Simulation summary

Calculations on V4CrCN4 [I4mm] with SevenNet-l3i5 (machine-learned potential) yield an average volume per atom of 8.8 A^3/atom.
With DFT (PBEsol), we obtain for calcite-type AlBO3 a strong-absorption onset (α = 10 μm⁻¹) of 7.088 eV, a reflectivity at 589 nm of 8.597 %, a refractive index at 589 nm of 1.830 and an extinction coefficient at 589 nm of 0.000.
With r²SCAN+rVV10, we obtain for Al8Ru2Ni3Rh3 [#123] (50% unlike-species pairs, P4/mmm ordering) an average volume per atom of 12.6 A^3/atom.
Calculations on Co5IrWTa [#38] with SG4 yield an electronic DOS in a window of about ±0.2 eV centered on the Fermi energy of 0.882 states/eV per atom.
Calculations on Al2Ni [#12] (-1.5% biaxial strain parallel to (100)) with DFT-LDA yield an average volume per atom of 12.8 A^3/atom.
With SevenNet-l3i5+D3(BJ) (machine-learned potential), we obtain for BaAgNaSe2 [Cmme] (on the lattice of BaAgCuSe2) a K0 of 63 GPa.
Calculations on Ni2CaAs2 [#129] with PBEsol+DMFT yield a calculated band-gap energy of 0.00 eV. When Ni2CaAs2 (I4/mmm) is measured, the band gap is 0 eV (a metal, no gap).
With DFT (PBEsol), we obtain for TiW3Zr2C6 [#99] an average volume per atom of 10.9 A^3/atom.
Calculations on Al2Ga2PSb3 [#5] with LAK (remark: doubtful: it includes the strain energy of another functional's geometry) yield a formation energy of -0.32 eV atom⁻¹.
Calculations on In4Ga3As4Sb3 [#160] (at 4 GPa) with DFT (r2SCAN) yield a change in cell volume of -6.054 %.
With r²SCAN+D3(BJ), we obtain for C16H8Br8GaS4Se8 [#15] (ε_[001] = -1%, uniaxial) an electronic DOS in a window of about ±0.4 eV centered on the Fermi energy of 0.069 states/eV per atom.
Calculations on PdSiTe [#29] with DFT (PBEsol) yield a Debye temperature from elastic wave velocities of 325.9 K.